Computed values

1. Li2TiCrS4 (space group P2/m): MACE-MPA-0 (machine-learned potential) volume 16.2 Å³ per atom
2. HfSnO4 (space group Cmmm): PET-MAD-S 1.6+D3(BJ) (machine-learned potential) volume 12.2 Å³ per atom
3. 2H-ScCuO2: PET-OMAD-S (machine-learned potential) volume 12.6 Å³ per atom; vs lab value: volume 12.74 Å³/atom (290 K, diffraction)
4. TaNbTiSnS8 (space group P-1): rev-vdW-DF2 volume 20.9 Å³ per atom
5. AuAlS2 (space group C2/c), -1.5% biaxial strain in the (001) plane: PBEsol+D3 volume 18.0 Å³ per atom
6. MgHg2ZnSe4 (space group P-42m): PET-OMat-S (machine-learned potential) volume 27.9 Å³ per atom
7. AgAl4 (space group R-3m): r2SCAN+SOC volume 16.2 Å³ per atom
8. Hf3BN2 (space group Immm), -2.25% biaxial strain in the (001) plane: hybrid DFT (HSE06) volume 11.9 Å³ per atom